DFT results

formula  symmetry  case  observed  method  remark  result
ordered Ga0.25Al0.75P0.75As0.25  No. 156  (11-20) slab, 7.8 Å thick film  -  r2SCAN meta-GGA  -  theoretical lowest direct band-gap energy E_dir 2.199 eV
ordered In0.8Ga0.2P0.8As0.2  No. 119  (100) slab, 6.2 Å thick film  -  HSE06 hybrid DFT  -  theoretical lowest direct band-gap energy E_dir 1.502 eV
CdClO2Sb  No. 11  (110) slab, 9.9 Å thick film  -  DFT (PBEsol)  -  theoretical lowest direct band-gap energy E_dir 2.672 eV
In3AlAs4  P3m1  (11-20) surface, 8.4 Å film  -  HISS  -  theoretical lowest direct band-gap energy E_dir 2.181 eV
Cd3SSe2  No. 186  (10-10) slab, 11.0 Å thick film  -  DFT (PBEsol)  -  theoretical lowest direct band-gap energy E_dir 1.163 eV
RbScTe2  No. 194  (11-20) slab, 6.4 Å thick film  -  DFT (PBEsol)  -  theoretical lowest direct band-gap energy E_dir 0.812 eV
zinc tungstate  -  (001) film, film thickness ca. 8 Å, Miller indices {101} referred to the underlying tetragonal lattice  -  HSE06 hybrid DFT  -  theoretical lowest direct band-gap energy E_dir 3.607 eV
CdZn3Se2Te2  R3m  (11-20) surface, 8.4 Å film  -  HSE06 hybrid DFT  -  theoretical lowest direct band-gap energy E_dir 2.478 eV
KS2Sc  No. 166  (11-20) slab, 3.8 Å thick film  -  HISS  -  theoretical lowest direct band-gap energy E_dir 4.344 eV
CaHgI2  R-3m  (11-20) surface, 19.7 Å film  -  r2SCAN meta-GGA  -  theoretical lowest direct band-gap energy E_dir 3.407 eV
Hf2S10SnZr2  No. 12  sheet, 1-layer slab  -  r2SCAN meta-GGA  -  theoretical lowest direct band-gap energy E_dir 1.750 eV
CsNaPtAs2  Cmcm  -  -  rMS-RPBEl  -  theoretical lowest direct band-gap energy E_dir 0.982 eV
Ba2CaF6  No. 71  (010) slab, 5.9 Å thick film  -  HISS  -  theoretical lowest direct band-gap energy E_dir 8.357 eV
Zr2TiGeO8  Imm2  (010) surface, 9.9 Å film  -  HSE06 hybrid DFT  -  theoretical lowest direct band-gap energy E_dir 3.472 eV
Mg2S2SeZn  No. 36  (100) slab, 6.0 Å thick film  -  HSE06 hybrid DFT  -  theoretical lowest direct band-gap energy E_dir 3.759 eV
BaCu2Se2  No. 164  (11-20) slab, 6.3 Å thick film  bulk BaCu2Se2 (Pnma): band gap = 1.63 eV (diffuse reflectance)  HISS+SOC  -  theoretical lowest direct band-gap energy E_dir 2.271 eV
KO3Ru  No. 166  (10-11) slab, 17.9 Å thick film  -  HSE06 hybrid DFT  doubtful  theoretical lowest direct band-gap energy E_dir 0.268 eV
SnO  P212121  (010) surface, 10.9 Å film  bulk SnO (P4/nmm): smallest direct gap = 2.5 eV  HSE06 hybrid DFT  -  theoretical lowest direct band-gap energy E_dir 1.907 eV
MgCdSSe  Pmn21  (100) surface, 8.3 Å film  -  HSE06 hybrid DFT  -  theoretical lowest direct band-gap energy E_dir 3.261 eV
ordered PbS0.5Se0.25Te0.25  No. 166  (10-10) slab, 3.7 Å thick film  -  r2SCAN meta-GGA  -  theoretical lowest direct band-gap energy E_dir 0.856 eV
ordered In0.4Al0.6P  No. 160  -  -  HSE06 hybrid DFT  -  theoretical lowest direct band-gap energy E_dir 2.469 eV
Ga3NP2  I-4m2  -  -  HSEsol  -  theoretical lowest direct band-gap energy E_dir 1.020 eV; median photon energy of the optical transitions 5.696 eV
ordered Sn0.5Ge0.5Se0.5Te0.5  No. 160  (010) slab, 10.4 Å thick film  -  AM05  -  theoretical lowest direct band-gap energy E_dir 0.601 eV
Hg3S2Se  No. 9  (010) slab, 19.0 Å thick film  -  HISS  -  theoretical lowest direct band-gap energy E_dir 1.096 eV
BaBeHP  No. 156  (11-20) slab, 9.9 Å thick film  -  HISS  -  theoretical lowest direct band-gap energy E_dir 2.554 eV
La2NSeF  C2/m  (110) surface, 7.6 Å film  -  HISS  doubtful: the cells may differ in a second way, such as a distortion that only some of them made, so their differences needn't come from the stated change  theoretical lowest direct band-gap energy E_dir 3.050 eV
FrLuS2  No. 166  (11-20) slab, 9.9 Å thick film  -  HSE06 hybrid DFT  -  theoretical lowest direct band-gap energy E_dir 2.847 eV
BaH2TeO2F4  Pmn21  -  optical gap = 5.9 eV  HSE06 hybrid DFT  -  theoretical lowest direct band-gap energy E_dir 6.525 eV
PtSSn  No. 29  (100) slab, 15.3 Å thick film  -  MS0  doubtful: the gap is so narrow that the bands may be crossed or inverted  theoretical lowest direct band-gap energy E_dir 0.201 eV
Rb2Se5  No. 12  (010) slab, 21.2 Å thick film  -  WC  -  theoretical lowest direct band-gap energy E_dir 0.528 eV
BaMo3Te3  No. 176  (0001) slab, 4.6 Å thick film  -  HSE06 hybrid DFT  -  theoretical lowest direct band-gap energy E_dir 1.626 eV
F6Pb2Sr  No. 71  -  -  r2SCAN meta-GGA  -  theoretical lowest direct band-gap energy E_dir 5.281 eV